Calculated properties

trigonal ZnBaO2 in No. 152
functional: DD-r2SCANH with spin-orbit coupling
calculated energy band gap: 5.00 eV

Y4Te3 in Cmmm
functional: r2SCAN
calculated energy band gap: 0.00 eV

orthorhombic Ta2MgO6 in No. 60
functional: HSE06
calculated energy band gap: 5.79 eV
experimental value: Ta2MgO6 (P42/mnm): band gap 4.28 eV (absorption edge in optical transmission)

AlSbO3 in R3m
functional: HSE06
calculated energy band gap: 4.19 eV

RbTiNbO5 in Pnma
functional: HSE06
calculated energy band gap: 4.42 eV

tetragonal Ga2Sr3O6 in No. 139
functional: DD-RSH-CAM with spin-orbit coupling
calculated energy band gap: 4.33 eV

rhombohedral GaMg2SbO6 in No. 146
functional: HSE06
calculated energy band gap: 5.06 eV

triclinic OsTi3Zr12Pb16O48 in No. 1
functional: HSE06
calculated energy band gap: 1.77 eV

YHfZr2N4 in R3m
functional: r2SCAN
calculated energy band gap: 0.00 eV

orthorhombic AgTaP4O13 in No. 19
functional: r2SCAN
calculated energy band gap: 2.36 eV

scheelite-type ZrSiO4
functional: HSE06
calculated energy band gap: 6.04 eV
experimental value: ZrSiO4 (I41/amd): band gap 7.1 eV (estimate from synchrotron-excited luminescence spectra)

rhombohedral GaCdSbTe in No. 160
functional: HSE06
calculated energy band gap: 0.68 eV

corundum-type Ta2Mg4O9
functional: HSE06
calculated energy band gap: 5.97 eV

BaSrLaBiO6 in Pc
functional: HSE06
calculated energy band gap: 3.68 eV

cubic Pd2La2O7 in No. 227
functional: HSE06
calculated energy band gap: 2.08 eV

NdZnAsO in P4/nmm
functional: HSE06
remark: 4f levels left out
calculated energy band gap: 1.64 eV
experimental value: band gap 1.9 eV (optical)

cubic Ga8As7N in No. 216
functional: HSE06
calculated energy band gap: 0.00 eV

tetragonal Cu4Nb5Si4 in No. 87
functional: LDA
calculated energy band gap: 0.00 eV

ZrS3 in P21/m
functional: an optimally tuned hybrid with spin-orbit coupling
calculated energy band gap: 2.21 eV
experimental value: band gap 1.91 eV

TlPt2S3 in P-3m1
functional: HSE06
calculated energy band gap: 1.22 eV

triclinic TcPb15K8Cs8Cl48 in No. 1
functional: HSE06
calculated energy band gap: 3.09 eV

triclinic Ca8Ge7MoO24 in No. 2
functional: r2SCANh
calculated energy band gap: 1.57 eV

La3GaO6 in Cmc21
functional: HSE06
calculated energy band gap: 5.48 eV

monoclinic ZnCu2SiSeS3 in No. 8
functional: HSE06
calculated energy band gap: 2.32 eV

tetragonal SnBeCu2Te4 in No. 82
functional: HSE06
calculated energy band gap: 0.74 eV

Zn2GeSiN4 in P21
functional: DD-r2SCANH with spin-orbit coupling
calculated energy band gap: 4.80 eV

SrZn7O8 in P3m1
functional: r2SCAN
calculated energy band gap: 1.44 eV

orthorhombic HfSr2S4 in No. 55
functional: HSE06
calculated energy band gap: 2.40 eV

α-Dy2S3
functional: r2SCAN+rVV10
remark: 4f levels left out
calculated energy band gap: 0.86 eV
experimental value: band gap 1.77 eV (orthorhombic)

monoclinic MgSbF5 in No. 14, start: r²SCAN
functional: GW (G₀W₀@r2SCAN)
calculated energy band gap: 7.66 eV

triclinic MoV15Ca16O48 in No. 2
functional: r2SCAN+U
calculated energy band gap: 0.22 eV

monoclinic Ag4P2S7 in No. 15
functional: HSE06
calculated energy band gap: 2.91 eV